Task: estimate the r²SCAN+rVV10 result for KTi2VSb5 (Cmmm).
Answer: volume 26.8 Å³ per atom

As measured, NaInTe2 (I4/mcm) has a volume of 31.53 Å³/atom (diffraction).
Task: estimate the r²SCAN+rVV10 result for NaInTe2 (R-3m).
Answer: volume 29.7 Å³ per atom

Task: estimate the r²SCAN+rVV10 result for KPdVO4 (P-1).
Answer: volume 14.6 Å³ per atom

Task: estimate the r²SCAN+rVV10 result for Al2CTe (I-42d).
Answer: volume 18.6 Å³ per atom

Q: What does r2SCAN give for Al1 Cr1 S4 Zn1 (P3m1)?
A: The volume is 19.5 Å³ per atom.

Q: What does r2SCAN give for Ca1 Hf3 N5 (Cmcm)?
A: The volume is 12.8 Å³ per atom.

Q: What does PBEsol give for Ag1 In2 K1 S4 (I-42m)?
A: The volume is 26.7 Å³ per atom.

Task: estimate the r2SCAN result for Mn2FeB2 (P4/mbm).
Answer: volume 8.9 Å³ per atom